Computed values

* triclinic C6H8Al2O4 (P-1), +2% [001] uniaxial strain: rVV10 mean electron mass 0.81 electron masses
* bismuth iridate pyrochlore, (111)-plane biaxial strain: +1.5%: WC volume 12.7 Å³ per atom
* ST12 silicon: SCAN+rVV10 volume 18.0 Å³ per atom [observed: Si (Fd-3m): volume = 20.02 Å³/atom (298 K, diffraction)]
* rhombohedral CrFe3S6 (R-3): MACE-MPA-0 (machine-learned potential) shear modulus (Hill average) 32.22 GPa, Young's modulus (Hill average) 77.74 GPa, elastic constant C11 108.9 GPa, elastic constant C12 39.84 GPa, elastic constant C13 18.70 GPa, elastic constant C33 55.17 GPa